Simulation summary

compound  symmetry  system  functional  remark  theoretical band gap [eV]  experiment
SnInZr$_{2}$  #123  -  SG4  -  0.00  -
Zn$_{3}$MgO$_{4}$  #65  -  PBE0  -  3.82  Zn3MgO4 (alloy, P63mc): band gap 3.83 eV (film, optical absorption)
CdAg$_{2}$SiSeTe$_{3}$  #8  (100) in-plane biaxial strain of -3.6%  HSE06  -  1.17  -
Ag  Fm-3m  +2% uniaxial strain along [110], other dimensions held  TASK  -  0.00  unstrained Ag (Fm-3m): band gap 0 eV (a metal, no gap)
ZnCd$_{2}$Te$_{3}$  #156  (0001) in-plane biaxial strain of +0.5%  AM05  -  0.69  -
Sc3Sb2Se  Immm  -  MGGAC  -  0.00  -
AgSbS$_{3}$  #63  -  PBEsol  -  0.00  -
Hf$_{3}$S$_{4}$Te$_{2}$  #12  -  LDA  -  0.00  -
CuPt-ordered AlGaAs$_{2}$  -  -  LDA  -  0.69  -
CaCsP  #129  -  PBE0  -  3.21  -
Mg$_{2}$SSe  #166  biaxially strained by +1% in the (0001) plane, cell otherwise fixed  GLLB-SC  -  4.25  -
cubic TiBaO$_{3}$  #221  -  LDA  -  1.75  band gap 3.41 eV (thermal gap from high-temperature equilibrium conductivity (above 600 C), conductivity minimum vs PO2)
MoW$_{3}$S$_{3}$Se$_{5}$  #156  (0001) in-plane biaxial strain of +1%  GFN1-xTB (tight binding)  doubtful: it relaxed to a cell whose proportions differ from the given one's by over 8%  0.72  -
Zn$_{3}$AuSr  #42  -  PBEsol  -  0.00  -
Pt$_{2}$Mn  #71  -  PBEsol  not the ground state  0.00  -
AlGa$_{2}$Ti  #139  -  PBEsol+DMFT  -  0.00  -